Calculated properties

Task: estimate the PET-OMAD-S (machine-learned potential) result for BaScAg2Sb4 (P4mm) (remark: without LO-TO splitting).
Answer: highest-frequency Γ mode without LO–TO splitting 175 cm-1

Q: What does PET-MAD-S 1.6 (machine-learned potential) give for anti-CdI2-type Ta2C (remark: without LO-TO splitting)?
A: The highest-frequency Γ mode without LO–TO splitting is 608 cm-1.

Task: estimate the MACE-MPA-0 (machine-learned potential) result for HfNiGe (P4/nmm) (remark: without LO-TO splitting).
Answer: highest-frequency Γ mode without LO–TO splitting 226 cm-1

Q: What does DFT (PBE) give for Ga2BAs3 (P3m1) (+2% biaxial strain in the (0001) plane) (remark: without LO-TO splitting)?
A: The highest-frequency Γ mode without LO–TO splitting is 603 cm-1.

Q: What does PBE+D3(BJ) give for In3AlO6 (R3) (remark: without LO-TO splitting)?
A: The highest-frequency Γ mode without LO–TO splitting is 619 cm-1.

Task: estimate the PBE+D4 result for CdZnSSe (P3m1) (remark: without LO-TO splitting).
Answer: highest-frequency Γ mode without LO–TO splitting 294 cm-1

Q: What does DFT (PBEsol) give for RuNi (P4/mmm) (remark: without LO-TO splitting)?
A: The highest-frequency Γ mode without LO–TO splitting is 243 cm-1.

Q: What does DFT (r2SCAN) give for Th2N2Te (I4/mmm) (remark: without LO-TO splitting)?
A: The highest-frequency Γ mode without LO–TO splitting is 537 cm-1.

Q: What does DFT (PBEsol) give for B2 TiRu (Pm-3m) (P = 6 GPa) (remark: without LO-TO splitting)?
A: The highest-frequency Γ mode without LO–TO splitting is 244 cm-1.

Q: What does DFT (LDA) give for CdPbS2 (P4/mmm) (remark: without LO-TO splitting)?
A: The highest-frequency Γ mode without LO–TO splitting is 221 cm-1.

Q: What does DFT (PBEsol) give for CoAl2O4 (Fd-3m) ((001) biaxial strain, ε∥ = +3.6%, ε⊥ = 0) (remark: without LO-TO splitting)?
A: The highest-frequency Γ mode without LO–TO splitting is 686 cm-1.
Experimentally, unstrained CoAl2O4 (Fd-3m) has a highest zone-centre phonon of 755 cm⁻¹ (single crystal, Raman).

Q: What does SevenNet-0 (machine-learned potential) give for LiRuN (P6_3mc) ((0001) biaxial strain, ε∥ = +2.4%, ε⊥ = 0) (remark: without LO-TO splitting)?
A: The highest-frequency Γ mode without LO–TO splitting is 397 cm-1.

Q: What does PET-MAD-S 1.6 (machine-learned potential) give for KAu3S2 (C2/m) (remark: without LO-TO splitting)?
A: The highest-frequency Γ mode without LO–TO splitting is 366 cm-1.

Q: What does PET-OMAD-S (machine-learned potential) give for tetragonal perovskite PbTiO3 (uniaxially strained by -3% along [100]) (remark: without LO-TO splitting)?
A: The highest-frequency Γ mode without LO–TO splitting is 691 cm-1.
As measured, unstrained PbTiO3 (tetragonal perovskite, P4mm) has a highest zone-centre phonon of 626.8 cm⁻¹ (ceramic, 300 K, unpolarised Raman).

Task: estimate the GFN1-xTB (tight binding) result for WS2 (P6_3/mmc) (biaxially strained by +2% in the (0001) plane) (remark: without LO-TO splitting).
Answer: highest-frequency Γ mode without LO–TO splitting 437 cm-1
Experiment gives unstrained WS2 (P63/mmc) a highest zone-centre phonon of 438.3 cm⁻¹ (powder, 300 K, infrared reflectance).

Task: estimate the PBE+D3(BJ) result for In2S3 (R-3m) (biaxially strained by -1.5% in the (0001) plane) (remark: without LO-TO splitting).
Answer: highest-frequency Γ mode without LO–TO splitting 298 cm-1
Measurements on unstrained In2S3 (tetragonal defect spinel, I41/amd) find a highest zone-centre phonon of 367 cm⁻¹ (Raman scattering).

Q: What does PBE+D3(BJ) give for WMoSe4 (Pmma) (biaxially strained by -0.5% in the (001) plane) (remark: without LO-TO splitting)?
A: The highest-frequency Γ mode without LO–TO splitting is 340 cm-1.

Task: estimate the DFT (PBE) result for a 2D form of TaWS4 (remark: without LO-TO splitting).
Answer: highest-frequency Γ mode without LO–TO splitting 388 cm-1

Task: estimate the PET-MAD-S 1.6+D3(BJ) (machine-learned potential) result for a 2D form of ZrSnS4 (remark: without LO-TO splitting).
Answer: highest-frequency Γ mode without LO–TO splitting 355 cm-1

Q: What does EAM (force field) give for NiCuAl (P3m1) (remark: doubtful: it relaxed to a cell whose proportions differ from the given one's by over 8%; without LO-TO splitting)?
A: The highest-frequency Γ mode without LO–TO splitting is 250 cm-1.

Task: estimate the Stillinger-Weber (force field) result for Hg2Cd4Se3Te3 (P3m1) (remark: without LO-TO splitting).
Answer: highest-frequency Γ mode without LO–TO splitting 245 cm-1

Task: estimate the GFN1-xTB (tight binding) result for Ga4AlP5 (I-4) (remark: without LO-TO splitting).
Answer: highest-frequency Γ mode without LO–TO splitting 379 cm-1

Q: What does DFT (r2SCAN) give for α-MnS (Fm-3m) (remark: not the ground state; without LO-TO splitting)?
A: The highest-frequency Γ mode without LO–TO splitting is 173 cm-1.
In experiments on it, the highest zone-centre phonon is 185 cm⁻¹ (rock salt, infrared reflectance).

Task: estimate the PBE+D3(BJ) result for MoSTe (R3m) ((0001) biaxial strain, ε∥ = +3%, ε⊥ = 0) (remark: without LO-TO splitting).
Answer: highest-frequency Γ mode without LO–TO splitting 395 cm-1